First-principles data

## Ni6Ge2Si (P-62m), -2% biaxial strain in the (0001) plane
GGA-PBEsol results
300 K lattice-scattering resistivity in the basal plane: 21.93 μΩ cm
phonon contribution to the c-axis resistivity at room temperature: 15.27 μΩ cm
electron-phonon coupling constant λ: 0.243
conduction-electron mean free path at room temperature: 9.397 nm

## AgCu2Zn4 (I4/mmm)
GGA-PBEsol results
remark: without LO-TO splitting
ω_max(Γ): 273 cm⁻¹

## In3GaS4 (R3m, No. 160)
rVV10 results
cell volume per atom: 26.0 Å^3/atom

## In4GaP5 (I-4, No. 82)
r²SCAN+D3(BJ)-ATM results
lowest zone-centre optic mode frequency (negative when imaginary): 80.15 cm⁻¹

## pyrite FeS2, under an applied pressure of 10 GPa
r²SCAN results
lowest zone-centre optic mode frequency (negative when imaginary): 233.7 cm⁻¹
mean κ_lat (T = 300 K): 64.38 W/(m K)
isotopically pure lattice thermal conductivity κ_pure at room temperature, averaged over x, y and z: 70.94 W/(m K)
experimental value: FeS2 (pyrite, Pa-3) at ambient pressure: thermal conductivity 37.9 W/(m K) (273 K)

## Mg2Zn3SSe4 (R3m, No. 160)
r²SCAN results
remark: without LO-TO splitting
ω_max(Γ): 354 cm⁻¹

## CaPdH6 (R-3m, No. 166)
r²SCAN results
calculated minimum direct energy gap: 2.925 eV

## CaAgP (P63/mmc)
r²SCAN results
cell volume per atom: 20.9 Å^3/atom
experimental value: CaAgP (P-62m): volume 19.93 Å³/atom (diffraction)

## hexagonal BN
HSE results
calculated bandgap energy: 5.49 eV
experimental value: band gap 5.8 eV (hexagonal, direct)

## orthorhombic PbBr2, under an applied pressure of 4 GPa
r²SCAN results
a-axis length: 7.729 Å
b: 4.645 Å
lattice constant c: 9.302 Å
calculated density: 7.300 g/cm³
average nearest-neighbor distance ⟨dNN⟩: 2.997 Å
shortest bond length from Pb to its first coordination sphere: 2.990 Å
experimental value: PbBr2 (Pnma): a = 8.059, b = 4.732, c = 9.54 Å (diffraction, on the paper's own axes); PbBr2 (Pnma) at ambient pressure: density 6.66 g/cm³ (given as specific gravity)

## In2GaAl2N5 (R3m, No. 160), -1% uniaxial strain parallel to [1-100]
HSE results
calculated minimum direct energy gap: 1.895 eV

## LiGaS2 (I-42d, No. 122)
PET-OMat-S+D3(BJ) (machine-learned potential) results
GH: 23.59 GPa
E_VRH: 61.07 GPa
c11: 70.29 GPa
c12: 33.69 GPa
c13: 42.51 GPa
c33: 67.97 GPa

## In4Al2NP5 (Pm, No. 6)
HISS results
calculated minimum direct energy gap: 0.829 eV
harmonic average of the effective mass of holes over crystal directions: 0.263 mₑ

## Ge4SSeTe2 (R3m, No. 160), under an applied pressure of 3 GPa
GGA-PBEsol results
lowest zone-centre optic mode frequency (negative when imaginary): 22.34 cm⁻¹

## La2Ni2SiAs (P-6m2, No. 187)
GGA-PBEsol results
ρ(300 K): 43.8 μΩ cm

## W3Te5S (Cm, No. 8)
LDA results
calculated minimum direct energy gap: 1.003 eV